Relaxed structures from a DFT study of Re on Nb's site in LiNbO3 (R3c)

They can include metastable forms and reference structures, such as a clean host or a free molecule. Learned potentials proposed many of the starting structures, and made any amorphous part.

A periodic cell (16 Li, 15 Nb, 48 O and 1 Re atoms, charge -4), relaxed in DD-RSH-CAM:
80
Lattice="-5.1376 -8.8986 0 -10.2753 0 0 -5.1376 -2.9662 -9.2559" pbc="T T T"
Li -15.418 -11.838 -9.25
Nb -17.983 -10.394 -8.659
Nb -12.843 -10.408 -8.619
Nb -15.344 -5.956 -8.598
Nb -10.262 -5.971 -8.603
O -14.479 -10.59 -7.674
O -17.345 -8.838 -7.671
O -9.292 -7.255 -7.682
O -11.915 -6.151 -7.651
O -6.774 -6.178 -7.699
O -9.36 -10.626 -7.587
O -12.262 -8.873 -7.645
O -14.421 -7.264 -7.646
O -14.821 -4.461 -7.598
O -9.675 -4.458 -7.617
O -11.785 -2.828 -7.584
O -6.731 -2.769 -7.638
Li -10.249 -8.987 -6.986
Li -15.432 -8.928 -6.998
Li -12.86 -4.387 -6.952
Li -7.706 -4.482 -6.933
Re -5.142 -2.961 -6.375
Nb -12.804 -7.409 -6.29
Nb -7.667 -7.436 -6.299
Nb -10.308 -2.978 -6.321
O -8.693 -8.709 -5.369
O -11.21 -7.613 -5.369
O -8.324 -5.929 -5.398
O -8.641 -3.2 -5.368
O -16.02 -10.335 -5.328
O -10.895 -10.308 -5.296
O -13.85 -8.674 -5.305
O -16.354 -7.639 -5.344
O -13.469 -5.913 -5.331
O -6.175 -4.3 -5.286
O -11.263 -4.228 -5.263
O -13.778 -3.228 -5.286
Li -12.873 -1.505 -4.698
Li -7.673 -1.529 -4.732
Li -10.241 -5.909 -4.607
Li -5.15 -5.893 -4.642
Nb -15.386 -8.93 -3.976
Nb -10.29 -8.947 -3.99
Nb -12.87 -4.433 -4.021
Nb -7.643 -4.436 -4.015
O -11.899 -9.059 -3.055
O -9.646 -7.37 -3.077
O -9.337 -4.689 -3.081
O -6.755 -9.122 -3.024
O -14.823 -7.4 -2.997
O -6.728 -5.773 -3.037
O -11.854 -5.74 -3.04
O -4.226 -4.681 -3.006
O -7.089 -2.968 -3.024
O -12.266 -2.931 -2.956
O -9.269 -1.31 -3.033
O -4.14 -1.275 -3.027
Li -7.725 -7.402 -2.363
Li -10.259 -3.042 -2.376
Li -12.824 -7.383 -2.349
Li -5.125 -2.981 -2.347
Nb -10.261 -5.937 -1.7
Nb -5.121 -5.908 -1.676
Nb -7.653 -1.452 -1.681
Nb -2.513 -1.488 -1.659
O -11.233 -7.229 -0.78
O -13.496 -8.777 -0.676
O -8.328 -8.844 -0.712
O -6.16 -7.188 -0.683
O -13.836 -6.076 -0.713
O -8.646 -6.138 -0.739
O -10.888 -4.421 -0.749
O -5.8 -4.387 -0.718
O -3.595 -2.728 -0.686
O -11.232 -1.667 -0.688
O -6.081 -1.691 -0.71
O -8.783 -2.764 -0.639
Li -7.709 -4.462 -0.057
Li -15.363 -8.835 -0.015
Li -12.79 -4.443 -0.01

A periodic cell (16 Li, 15 Nb, 48 O and 1 Re atoms, charge -2), relaxed in DD-RSH-CAM with forces of up to 0.16 eV/Å left:
80
Lattice="-5.1376 -8.8986 0 -10.2753 0 0 -5.1376 -2.9662 -9.2559" pbc="T T T"
Nb -17.954 -10.383 -8.589
Nb -15.393 -5.966 -8.568
Nb -12.862 -10.357 -8.548
Nb -10.273 -5.929 -8.515
O -14.477 -10.602 -7.652
O -9.248 -10.643 -7.652
O -12.221 -8.856 -7.658
O -14.389 -7.264 -7.661
O -6.784 -6.171 -7.668
O -11.804 -2.775 -7.671
O -17.357 -8.843 -7.644
O -9.296 -7.236 -7.643
O -11.9 -6.146 -7.645
O -14.874 -4.5 -7.584
O -9.642 -4.424 -7.638
O -6.699 -2.713 -7.61
Li -15.423 -8.91 -6.971
Li -7.664 -4.453 -6.956
Li -10.253 -8.957 -6.899
Li -12.872 -4.398 -6.903
Re -5.122 -2.965 -6.389
Nb -7.677 -7.422 -6.252
Nb -12.857 -7.413 -6.213
Nb -10.283 -2.959 -6.218
O -8.312 -5.895 -5.351
O -16.046 -10.34 -5.338
O -10.849 -10.285 -5.255
O -13.85 -8.724 -5.336
O -8.692 -8.688 -5.34
O -16.348 -7.628 -5.329
O -11.238 -7.619 -5.339
O -13.484 -5.92 -5.332
O -11.281 -4.26 -5.349
O -13.775 -3.243 -5.292
O -8.68 -3.171 -5.327
O -6.198 -4.179 -5.195
Li -7.753 -10.391 -4.68
Li -10.26 -5.931 -4.588
Li -5.123 -5.879 -4.629
Li -7.658 -1.522 -4.645
Nb -10.318 -8.985 -3.977
Nb -7.606 -4.476 -3.994
Nb -15.412 -8.893 -3.896
Nb -12.891 -4.377 -3.945
O -11.925 -9.126 -2.993
O -6.757 -9.107 -3.013
O -14.782 -7.389 -3.014
O -9.685 -7.373 -3.036
O -6.693 -5.775 -2.988
O -11.857 -5.718 -3.045
O -9.335 -4.691 -3.029
O -4.202 -4.683 -3.003
O -12.215 -2.913 -3.005
O -7.139 -2.928 -2.961
O -9.3 -1.294 -3.011
O -4.116 -1.286 -2.998
Li -10.243 -3.023 -2.359
Li -12.796 -7.39 -2.339
Li -7.766 -7.41 -2.349
Li -5.15 -2.968 -2.345
Nb -10.255 -5.924 -1.714
Nb -5.147 -5.929 -1.588
Nb -7.678 -1.49 -1.621
Nb -2.574 -1.484 -1.587
O -13.461 -8.869 -0.708
O -8.318 -8.868 -0.692
O -11.294 -7.205 -0.739
O -6.118 -7.238 -0.692
O -8.643 -6.182 -0.719
O -13.799 -6.145 -0.698
O -10.88 -4.424 -0.728
O -5.761 -4.418 -0.701
O -3.578 -2.777 -0.703
O -8.725 -2.746 -0.674
O -11.234 -1.687 -0.696
O -6.081 -1.716 -0.694
Li -15.396 -8.899 -0.049
Li -10.298 -8.849 -0.017
Li -12.796 -4.461 -0.014
Li -7.722 -4.459 -0.026

A periodic cell (16 Li, 15 Nb, 48 O and 1 Re atoms, charge -4), relaxed in r2SCAN with forces of up to 0.21 eV/Å left:
80
Lattice="-5.1376 -8.8986 0 -10.2753 0 0 -5.1376 -2.9662 -9.2559" pbc="T T T"
Li -10.254 -11.839 -9.241
Li -17.946 -7.416 -9.239
Nb -17.967 -10.387 -8.639
Nb -12.873 -10.393 -8.624
Nb -15.389 -5.982 -8.615
Nb -10.264 -5.955 -8.593
O -14.577 -10.554 -7.683
O -17.302 -8.82 -7.657
O -14.412 -7.34 -7.671
O -9.315 -7.323 -7.667
O -11.965 -6.085 -7.663
O -6.852 -6.097 -7.678
O -11.842 -2.887 -7.68
O -9.279 -10.627 -7.586
O -12.163 -8.864 -7.647
O -14.855 -4.473 -7.553
O -9.588 -4.415 -7.646
O -6.72 -2.763 -7.631
Li -15.425 -8.913 -6.981
Li -10.242 -8.997 -6.941
Li -12.904 -4.412 -6.946
Li -7.683 -4.429 -6.913
Re -5.15 -2.973 -6.408
Nb -12.819 -7.418 -6.294
Nb -7.661 -7.409 -6.306
Nb -10.278 -2.959 -6.301
O -16.128 -10.314 -5.361
O -16.292 -7.56 -5.355
O -11.163 -7.57 -5.359
O -8.401 -5.868 -5.376
O -8.605 -3.122 -5.375
O -10.912 -10.313 -5.321
O -13.828 -8.781 -5.331
O -8.678 -8.742 -5.346
O -13.541 -5.923 -5.327
O -11.239 -4.317 -5.327
O -13.752 -3.207 -5.322
O -6.138 -4.224 -5.242
Li -7.657 -1.519 -4.697
Li -2.616 -1.5 -4.68
Li -10.248 -5.921 -4.57
Li -5.138 -5.865 -4.635
Nb -10.298 -8.964 -4.026
Nb -15.395 -8.925 -3.972
Nb -7.635 -4.484 -4.031
Nb -12.873 -4.389 -4.042
O -11.856 -5.822 -3.059
O -11.973 -9.052 -3.027
O -6.812 -9.051 -3.039
O -14.725 -7.389 -3.012
O -9.602 -7.37 -3.045
O -6.71 -5.868 -3.039
O -9.384 -4.615 -3.045
O -4.247 -4.634 -3.014
O -12.155 -2.899 -2.993
O -7.068 -2.919 -2.986
O -9.322 -1.38 -3.033
O -4.143 -1.371 -3.044
Li -12.809 -7.392 -2.336
Li -7.743 -7.409 -2.326
Li -10.257 -3.025 -2.319
Li -5.131 -2.984 -2.336
Nb -10.272 -5.927 -1.74
Nb -5.138 -5.933 -1.678
Nb -7.661 -1.476 -1.679
Nb -2.529 -1.487 -1.665
O -8.588 -6.081 -0.758
O -13.557 -8.846 -0.723
O -8.408 -8.831 -0.739
O -11.245 -7.277 -0.721
O -6.116 -7.272 -0.696
O -13.762 -6.106 -0.696
O -10.979 -4.391 -0.737
O -5.833 -4.38 -0.727
O -8.699 -2.777 -0.665
O -3.567 -2.813 -0.702
O -11.171 -1.614 -0.71
O -6.019 -1.648 -0.72
Li -10.272 -8.876 -0.003
Li -7.699 -4.46 -0.033

A periodic cell (16 Li, 16 Nb and 48 O atoms), relaxed in DD-RSH-CAM with forces of up to 0.14 eV/Å left:
80
Lattice="-5.1376 -8.8986 0 -10.2753 0 0 -5.1376 -2.9662 -9.2559" pbc="T T T"
Li -17.945 -7.411 -9.253
Nb -17.979 -10.38 -8.542
Nb -12.836 -10.381 -8.545
Nb -15.404 -5.929 -8.547
Nb -10.268 -5.929 -8.546
O -14.466 -10.619 -7.681
O -9.327 -10.618 -7.668
O -17.367 -8.862 -7.665
O -12.232 -8.865 -7.665
O -14.409 -7.221 -7.663
O -9.268 -7.221 -7.663
O -11.896 -6.172 -7.677
O -6.761 -6.179 -7.681
O -14.799 -4.416 -7.66
O -9.664 -4.413 -7.665
O -11.841 -2.771 -7.667
O -6.696 -2.77 -7.661
Li -15.409 -8.911 -6.99
Li -10.261 -8.892 -6.954
Li -12.84 -4.458 -6.975
Li -7.708 -4.453 -6.958
Nb -12.841 -7.41 -6.232
Nb -7.701 -7.404 -6.23
Nb -10.272 -2.962 -6.231
Nb -5.135 -2.963 -6.227
O -16.02 -10.337 -5.366
O -10.886 -10.344 -5.355
O -13.852 -8.701 -5.353
O -8.719 -8.699 -5.355
O -13.45 -5.891 -5.36
O -8.314 -5.884 -5.361
O -11.285 -4.248 -5.352
O -16.366 -7.635 -5.344
O -11.228 -7.646 -5.346
O -6.148 -4.255 -5.348
O -13.796 -3.187 -5.342
O -8.654 -3.187 -5.348
Li -17.974 -10.367 -4.658
Li -12.844 -10.371 -4.661
Li -15.404 -5.928 -4.653
Li -10.254 -5.918 -4.623
Nb -15.406 -8.896 -3.92
Nb -10.268 -8.896 -3.917
Nb -12.837 -4.447 -3.917
Nb -7.698 -4.444 -3.913
O -6.759 -9.141 -3.051
O -9.333 -4.685 -3.051
O -11.895 -9.129 -3.038
O -14.802 -7.38 -3.038
O -9.662 -7.375 -3.038
O -11.838 -5.74 -3.035
O -6.702 -5.737 -3.033
O -4.189 -4.685 -3.047
O -12.23 -2.936 -3.032
O -7.094 -2.932 -3.03
O -9.266 -1.287 -3.04
O -4.131 -1.286 -3.038
Li -12.822 -7.418 -2.355
Li -7.7 -7.408 -2.347
Li -10.259 -2.995 -2.349
Li -5.119 -2.982 -2.331
Nb -10.271 -5.931 -1.6
Nb -5.129 -5.932 -1.602
Nb -7.702 -1.474 -1.604
Nb -2.565 -1.474 -1.602
O -13.457 -8.857 -0.729
O -8.315 -8.852 -0.736
O -11.282 -7.219 -0.721
O -6.147 -7.217 -0.726
O -13.791 -6.16 -0.715
O -8.653 -6.151 -0.72
O -10.883 -4.406 -0.735
O -5.742 -4.406 -0.736
O -8.724 -2.765 -0.727
O -3.588 -2.76 -0.728
O -11.231 -1.702 -0.71
O -6.097 -1.706 -0.713
Li -10.261 -8.884 -0.015
Li -7.679 -4.456 -0.039
Li -10.268 -0.007 -0.019
